Computed values

Compound, Space group, measured, Theory, Remark, Formation energy per atom [eV per atom]
Ba2MgAu6Si, R-3m, -, r2SCAN+SOC, doubtful: it includes the strain energy of another functional's geometry, -0.6
Sr4Cu2Al3, C2/m, -, optPBE-vdW, doubtful: it includes the strain energy of another functional's geometry, -0.2
Ag3Pd2Sn, C2, -, PBEsol, -, -0.2
CdHg3Se2S2, Cmm2, -, PBEsol+D3(BJ), doubtful: it includes the strain energy of another functional's geometry, -0.3
Ca5Se4Te, I4/m, -, PBEsol, -, -2.0
Sc2Se3, P21/m, -, LDA, doubtful: it includes the strain energy of another functional's geometry, -1.7
Ta8Cd2C4AsP, Imm2, -, optPBE-vdW, doubtful: it includes the strain energy of another functional's geometry, -0.5
Sc8C4N, R-3m, -, r²SCAN, -, -0.9
Sr4Ti4O11, Pmm2, -, PBEsol, -, -3.1
HfAuIn, I4/mmm, -, PBEsol, -, -0.4
Be2SeTe, I-42d, -, r²SCAN, -, -0.7
Ti2VSi3, Amm2, -, PBEsol, -, -0.6
PrAsTe, Pnma, -, r²SCAN, -, -1.5
Pb2Si3Ge5, Imm2, -, HSE06, doubtful: it includes the strain energy of another functional's geometry, 0.2
Ti4VPd3, P4/mmm, -, PET-OMat-S (machine-learned potential), -, -0.4
W2RuSe4, P-1, -, PET-OMAD-S (machine-learned potential), -, -0.4
Mg2Pd3Sb, P-3m1, -, r²SCAN, -, -0.7
Pb2SeTe, C2/m, -, BEEF-vdW, doubtful: it includes the strain energy of another functional's geometry, -0.5
Hf4CrN3, P63/mmc, -, r²SCAN, doubtful: it includes the strain energy of another functional's geometry, -1.4
CdZn2STeSe, Cm, -, rVV10, doubtful: it includes the strain energy of another functional's geometry, -0.6
CsRbInBiI6, F-43m, -, PET-OMat-S (machine-learned potential), -, -1.0
MgZrN2, Pnma, -, TM, doubtful: it includes the strain energy of another functional's geometry, -1.4
Ca3MgLa2Pt4, C222, -, SevenNet-l3i5 (machine-learned potential), -, -0.8
Y4Ni8AlGaGe6, I-42m, -, r2SCAN+rVV10, -, -0.7
GaAlSbP, Pm, -, r²SCAN, doubtful: it includes the strain energy of another functional's geometry, -0.4
YNiAl4Ge2, R-3m, -, PBEsol, -, -0.5
Rh7Pt2, P-31m, -, PBEsol, -, 0.0
Ba4AlInSn2As2, Pm, -, GAM, -, -0.3
Y2Ni6B, Fm-3m, -, MACE-MPA-0 (machine-learned potential), -, -0.4
K3Rb5Pd4S4Se4, P1, -, r²SCAN, -, -1.1
YZn3, Pnma, "formation enthalpy = -158.2 kJ/mol (powder, 298 K, zinc vapour pressure by dew point)", HSE06, doubtful: it includes the strain energy of another functional's geometry, -0.4
TaHf2S4Te2, Cm, -, PET-OMat-S (machine-learned potential), doubtful: it includes the strain energy of another functional's geometry, -1.0